AuBr3 (P21/c): theory against experiment

Volume. Calculations give 29.69 Å³/atom with r2SCAN+rVV10. Experiment gives 30.66 Å³/atom (diffraction).